Q: What does AM05 give for a Pb_Bi center in MoBiF6 (R-3, #148) (1/4 substitution)?
A: The calculated widest gap near the Fermi level is 1.082 eV and the calculated gap between filled and empty levels is 0.000 eV.

Q: What does DFT (r2SCAN) give for the BaSrPt (11-20) surface (P3m1, #156) (11.0 Å slab)?
A: The surface energy is 0.56 J/m².

Task: estimate the DFT (r2SCAN) result for the SrAgGe3 (100) surface (I4mm, #107) (6.8 Å slab).
Answer: mean distance to the nearest neighbour 2.771 Å, distance between the film's outermost nuclei 4.627 Å and shortest distance between two atoms 2.601 Å

Task: estimate the DFT (r2SCAN) result for a Co_Cu center (7-fold site) in SrHfCu4Al2 (P-6m2, #187) (1/16 substitution).
Answer: substitution energy 0.46 eV

Task: estimate the r²SCAN+rVV10 result for a Bi_Se center (site 4 of 4) in Ta3MnSe8 (Imm2, #44) (1/16 substitution) (remark: not the ground state).
Answer: substitution energy 0.81 eV

Q: What does BEEF-vdW give for the Pt5NiGeSi2 (010) surface (Amm2, #38) (17.3 Å slab)?
A: The work function is 5.29 eV.

Task: estimate the BEEF-vdW result for the Hf4NbZn5 (101) surface (P4/mmm, #123) (6.5 Å slab).
Answer: work function 4.22 eV

Q: What does DFT (r2SCAN) give for the Co4PtNi3 (11-20) surface (R3m, #160) (3.8 Å slab)?
A: The net moment is 1.35 μB per atom.

Q: What does TM give for a Hf_i^× center in MgHfNi2Bi2 (Fdd2, #43) (24-atom supercell) (remark: doubtful)?
A: The net spin moment of the cell is 0.462 μB and the largest spin moment on one atom is 0.166 μB.

Task: estimate the hybrid DFT (HSE06) result for Sr3In2As4 (C2/m, #12).
Answer: lattice constant a 14.67 Å, lattice constant b 4.372 Å, lattice constant c 11.09 Å, density 4.787 g/cm³, mean distance to the nearest neighbour 2.777 Å and β of the conventional cell 129.4 °

Task: estimate the hybrid DFT (HSE06) result for the (11-20) surface of K2Pb2AsSb (P3m1) (6.6 Å film).
Answer: calculated smallest direct gap 0.805 eV

Q: What does hybrid DFT (HSE06) give for the PtNi2Al3 (10-10) surface (P-3m1, #164) (7.2 Å slab) (remark: doubtful: it includes the strain energy of another functional's geometry)?
A: The surface energy is 1.84 J/m².

Q: What does DFT (r2SCAN) give for SrGa4O7 (C2/c, #15)?
A: The lattice constant a is 13.49 Å, the lattice constant b is 9.215 Å, the lattice constant c is 5.712 Å and the β of the conventional cell is 105.8 °.
When it is measured, a = 13.462, b = 9.22, c = 5.708 Å (powder XRD, on the paper's own axes).

Task: estimate the DFT (PBEsol) result for Mg2PdBi (P4/mmm, #123).
Answer: density of states within about 0.4 eV of the Fermi level 0.356 states/eV per atom

Task: estimate the HSE03 result for the BeZn3S2Se2 (11-20) surface (R3m, #160) (9.5 Å slab).
Answer: electron affinity 3.19 eV

Task: estimate the DFT (PBEsol) result for a V_Pt^× center in Hf2PtS6 (P-3m1, #164) (36-site supercell, all Δμ = 0 relative to the elemental phases) (remark: doubtful: it includes the strain energy of another functional's geometry).
Answer: defect formation energy 4.02 eV